With SevenNet-0 (machine-learned potential), we obtain for the (100) Pt2GeSi surface (Pmn2_1) (film thickness 5.5 Å) a surface energy of 0.9 J/m2.
With PBEsol+D3, we obtain for an isolated sheet of SnSSe (P6_3mc) (2-layer) (remark: doubtful) an electron affinity of 5.5 eV.
With PBE+D3(BJ), we obtain for an isolated sheet of Sb2S3 (antimony trisulfide) (R-3m) (3-layer) a mean distance to the nearest neighbour of 2.702 Å, a height between the outermost atoms of 24.74 Å and a mean spacing of the layers of 9.122 Å.
With GGA-PBEsol, we obtain for the (11-20) surface of CdZnS2 (R3m) (7.9 Å film) a mean distance to the nearest neighbour of 2.330 Å, a distance between the film's outermost nuclei of 6.597 Å and a shortest distance between two atoms of 2.254 Å.
Calculations on HfNbC2 (P-6m2) with GGA-PBE yield a lowest optical phonon at the zone centre (negative if imaginary) of 150.2 cm⁻¹.
With LDA, we obtain for MoCrTe4 (P-6m2) a density of states within about 0.4 eV of the Fermi level of 0.330 states/eV per atom and a largest spin moment on one atom of 0.002 μB.
With GGA-PBE, we obtain for CrMoN2 (P6_3/mmc) (remark: doubtful) a volume of 9 Å³/atom.
Calculations on neutral antisite Hf on the Sn sublattice (site 1 of 2) in HfSn3O8 (Cmmm) (24 atoms per supercell) with GGA-PBE yield a theoretical widest gap near the Fermi level of 1.961 eV and a theoretical gap between filled and empty levels of 1.961 eV.
Calculations on the (110) zinc-blende aluminum phosphide surface (film thickness 11.7 Å) with LDA yield an electron affinity of 4.8 eV.
With PBE+D3(BJ), we obtain for a neutral S-on-Se antisite (site 3 of 3) in Hf2SSe3 (P3m1) (24-atom cell, from the pure elements) a defect formation energy of -0.6 eV.
With GGA-PBEsol, we obtain for the (001) rock-salt cadmium selenide surface (film thickness 11.3 Å) a surface energy of 0.3 J/m2.
Calculations on W3GeSi5 (Cm) with GGA-PBE yield a lattice constant a of 8.573 Å, a lattice constant b of 3.248 Å and a lattice constant c of 9.754 Å.
With PW91, we obtain for fcc cobalt a density of states within about 0.4 eV of the Fermi level of 1.223 states/eV per atom, a spin polarisation near the Fermi level of -54.79 % and a largest spin moment on one atom of 1.558 μB. Experimentally, Co (cubic close-packed (fcc), nanocrystalline, Fm-3m) has an ordered moment of 1.8 μB (film, 21.6 nm, for Co, 300 K, SQUID magnetometry).
With RPBE, we obtain for Ta2TiVSi8 (Cm) a density of states within about 0.4 eV of the Fermi level of 0.469 states/eV per atom.
With MACE-MPA-0 (machine-learned potential), we obtain for SnSiO4 (Pmmm) a volume of 10 Å³/atom.
Calculations on La2AlGaO6 (R-3) with rSCAN (remark: doubtful: it includes the strain energy of another functional's geometry) yield an energy of mixing from LaGaO3 and LaAlO3 in the R-3c structure of 3.959 meV/atom.
Calculations on a neutral Ga vacancy defect (site 2 of 2) in In3Ga2AlAs6 (Cm) (36 atoms per supercell) with GGA-PBE yield a mean outward shift of the defect site's first shell of neighbours of -0.197 Å and a largest shift of a host atom of 0.454 Å.
Calculations on the (10-10) surface of wurtzite AlN (P63mc) (10.8 Å film) with revTPSS yield an electron affinity of 2.9 eV. In the lab, AlN (P63mc) shows an electron affinity of 1.9 eV.
Calculations on a (010) surface slab of NiSi2P3 (≈11-Å-thick layer with the outermost P substituted by As, indices in the ordered crystal's lattice basis) with rev-vdW-DF2 yield a work function of 5.2 eV.
Calculations on Ti3CN2 (P-3m1) with MACE-MPA-0 (machine-learned potential) yield a shear modulus (Hill average) of 194.2 GPa, a Young's modulus (Hill average) of 471.3 GPa, an elastic constant C11 of 525.1 GPa, an elastic constant C12 of 138.5 GPa, an elastic constant C13 of 158.6 GPa and an elastic constant C33 of 503.6 GPa.
Calculations on an Al atom occupying a Si lattice site (6-fold site) in Ge3Si3N8 (Imm2) (substitution level 1/6) with PET-OMat-S+D3(BJ) (machine-learned potential) yield a substitution energy of 0.9 eV.
With SCAN, we obtain for the (001) surface of Cd2P3I (C2/c) (3.7 Å film) (remark: doubtful: it includes the strain energy of another functional's geometry) a surface energy of 0.4 J/m2.
Calculations on the (100) RbLiS surface (P4/nmm) (film thickness 6.5 Å) with HSE06@PBE yield an ionization energy of 4.6 eV.
With GGA-PBEsol, we obtain for neutral interstitial Ge in SnGeSi14 (P-42m) (32-atom simulation cell, with respect to the elemental phases) a defect formation energy of 2.9 eV.
With AM05, we obtain for an In atom occupying a Si lattice site in Ge7Si (R3) (substitution level 1/4) (remark: doubtful: the average over energy may be far from the value at the Fermi level itself, and can even change the other way) a density of states within about 0.4 eV of the Fermi level of 0.191 states/eV per atom.
With GGA-PBE, we obtain for the (010) TiWAl6 surface (C2/m) (film thickness 3.8 Å) a density of states within about 0.2 eV of the Fermi level of 1.103 states/eV per atom.
Calculations on a neutral Pt vacancy defect in Ti2PtNiSi2 (Pmn2_1) (24 atoms per supercell) with SCAN yield a density of states within about 0.4 eV of the Fermi level of 0.525 states/eV per atom.
Calculations on the (001) Pt2Al9 surface (P2_1/c) (film thickness 8.8 Å) with GGA-PBEsol yield a density of states within about 0.2 eV of the Fermi level of 0.352 states/eV per atom.
With GGA-PBE, we obtain for the (11-20) surface of rhombohedral Bi (R-3m) (4.6 Å film) a work function of 4.0 eV. Experiment gives Bi (R-3m) a work function of 4.22 eV (photoelectric).
With GGA-PBEsol, we obtain for a (001) surface slab of MgMnGe (roughly 13 angstroms thick) a largest spin moment on one atom of 2.061 μB.
Calculations on BaSrZrRuO6 (Cm) with LDA (remark: doubtful) yield an energy of mixing from Ba2ZrRuO6 and Sr2ZrRuO6 in the C2/m structure of 4.086 meV/atom.
With PET-OMAD-S (machine-learned potential), we obtain for the (110) surface of Li3PS2Se2 (Fmm2) (8.7 Å film) a surface energy of 0.3 J/m2.